First-principles data

GaSe, freestanding sheet | HSE06 hybrid DFT | calculated widest gap in the density of states around EF: 3.071 eV | calculated energy gap between occupied and unoccupied states: 3.071 eV
AgBiP2Se6 (R-3, rhombohedral) | PBE+D3(BJ) | calculated widest gap in the density of states around EF: 1.199 eV | calculated energy gap between occupied and unoccupied states: 1.199 eV [measured: band gap = 1.44 eV (single crystal, optical transmission)]
SrPbTi2O6 (P4mm), Bi substituting for Ti (site 2 of 2), 25% Bi | HSE06 hybrid DFT | calculated widest gap in the density of states around EF: 0.838 eV | calculated energy gap between occupied and unoccupied states: 0.668 eV | total spin magnetic moment of the cell: 0.998 μ_B | max. atomic spin moment ms: 0.233 μ_B [measured: Pb0.5Sr0.5TiO3 (alloy): optical gap = 3.55 eV (film)]
HfO8TiZr2 (I-42m, tetragonal), V_Zr⁰ defect, periodic cell with 24 atoms | r2SCAN meta-GGA | calculated widest gap in the density of states around EF: 2.674 eV | calculated energy gap between occupied and unoccupied states: 0.097 eV
InO7ScSi2 (C2, monoclinic), N_O defect (site 3 of 4), 14.3% N doping | DFT (PBEsol) | calculated widest gap in the density of states around EF: 2.037 eV | calculated energy gap between occupied and unoccupied states: 0.525 eV
GaAl2Sb3 (P3m1), Zn substituting for Al (site 1 of 2), 5.56% Zn | DFT (PBEsol) | calculated widest gap in the density of states around EF: 0.294 eV | calculated energy gap between occupied and unoccupied states: 0.000 eV
GeS2, V_Ge⁰ defect in a sheet, periodic cell with 36 atoms | HSE06 hybrid DFT (remark: doubtful) | calculated widest gap in the density of states around EF: 1.719 eV
SSeSn (Cm, monoclinic), Te_Se defect (site 1 of 3), 1 out of 9 | LAK | calculated widest gap in the density of states around EF: 1.126 eV | calculated energy gap between occupied and unoccupied states: 1.126 eV [measured: SSeSn (alloy, P-3m1): band gap = 1.59 eV (nanostructure, diffuse reflectance)]
Ge3O8Si (C2, monoclinic), V_Ge⁰ defect (site 2 of 2), periodic cell with 24 atoms | HSE06@PBE | calculated widest gap in the density of states around EF: 4.923 eV | calculated energy gap between occupied and unoccupied states: 4.923 eV
AlAsGaSb (Pmm2, orthorhombic) | r2SCAN meta-GGA | calculated widest gap in the density of states around EF: 0.447 eV | calculated energy gap between occupied and unoccupied states: 0.447 eV
NbPO5 (P4/nmm), neutral O vacancy (next to 1 P), 28-atom cell | HSE06@PBE | calculated widest gap in the density of states around EF: 4.052 eV | calculated energy gap between occupied and unoccupied states: 4.052 eV
2H-GaS, with +1% equibiaxial strain applied parallel to (0001) | HSE06@PBE | calculated widest gap in the density of states around EF: 2.153 eV | calculated energy gap between occupied and unoccupied states: 2.153 eV [measured: unstrained GaS (P63/mmc): band gap = 2.5 eV]
Al3GaO6 (Cm, monoclinic), V_O⁰ defect (site 2 of 6), periodic cell with 40 atoms | PBE0@PBE | calculated widest gap in the density of states around EF: 4.803 eV | calculated energy gap between occupied and unoccupied states: 4.803 eV [measured: Al3GaO6 (alloy, R-3c): band gap = 7.88 eV (film, XPS energy-loss onset)]
zinc-blende SiGe (F-43m), neutral Li interstitial, 54-atom cell | AM05 | calculated widest gap in the density of states around EF: 0.578 eV | calculated energy gap between occupied and unoccupied states: 0.000 eV [measured: Si0.5Ge0.5 (alloy, amorphous): optical gap = 1.43 eV (film, hydrogenated a-Si,Ge:H, about 50 at.% Ge, magnetron sputtered, Tauc plot)]
GeSi3 (P-6m2, hexagonal) | HSE06 hybrid DFT | calculated widest gap in the density of states around EF: 0.932 eV | calculated energy gap between occupied and unoccupied states: 0.932 eV
tetragonal double perovskite GaO6SbSr2 | HSE06@PBE | calculated widest gap in the density of states around EF: 3.098 eV | calculated energy gap between occupied and unoccupied states: 3.098 eV [measured: band gap = 3.83 eV (B-site ordered tetragonal double perovskite, powder, 300 K, diffuse reflectance)]
CdCu2SnTe4 (I-42m, tetragonal), Zn_Cu defect, 1 out of 8 | DFT (PBE) | calculated widest gap in the density of states around EF: 0.618 eV | calculated energy gap between occupied and unoccupied states: 0.000 eV
GaInN2 (P3m1, trigonal), C_N defect (next to 4 Ga), (0001) biaxial strain ε∥ = +2.4% (ordered-cell indexing), 6.25% C | DFT (PBEsol) | calculated widest gap in the density of states around EF: 0.239 eV | calculated energy gap between occupied and unoccupied states: 0.000 eV [measured: In0.5Ga0.5N (alloy, wurtzite, P63mc): band gap = 1.75 eV (film, 295 K, optical absorption)]
MoS3SeW (P3m1, trigonal), W_Mo⁰ defect (next to 6 S), periodic cell with 36 atoms | vdW-DF-cx | calculated widest gap in the density of states around EF: 0.721 eV | calculated energy gap between occupied and unoccupied states: 0.721 eV
MoS6Se2W3 (P3m1, trigonal), Li_i⁰ defect, periodic cell with 36 atoms | PBE+D3(BJ) | calculated widest gap in the density of states around EF: 0.480 eV | calculated energy gap between occupied and unoccupied states: 0.000 eV
Ba2O8P2Sr (R-3m, rhombohedral), He_i⁰ defect, periodic cell with 26 atoms | PBE0 | calculated widest gap in the density of states around EF: 8.005 eV | calculated energy gap between occupied and unoccupied states: 8.005 eV
2H-WSe2 (P63/mmc), neutral Se interstitial, under +0.5% of biaxial strain in the (0001) plane, 24-atom cell | r2SCAN meta-GGA | calculated widest gap in the density of states around EF: 0.408 eV | calculated energy gap between occupied and unoccupied states: 0.000 eV [measured: undoped WSe2 (2H, P63/mmc): band gap = 1.2 eV]
AlClH6O4 (C2/c, monoclinic), Se_Cl defect, 1 out of 4 | HSE06@PBE | calculated widest gap in the density of states around EF: 3.455 eV | calculated energy gap between occupied and unoccupied states: 1.788 eV | total spin magnetic moment of the cell: 1 μ_B | max. atomic spin moment ms: 0.368 μ_B
S3Sb4Se3 (P2_1/m, monoclinic) | DFT-LDA | calculated widest gap in the density of states around EF: 0.693 eV | calculated energy gap between occupied and unoccupied states: 0.693 eV [measured: S3Sb4Se3 (alloy, Pnma): band gap = 1.33 eV (nanostructure, optical absorption)]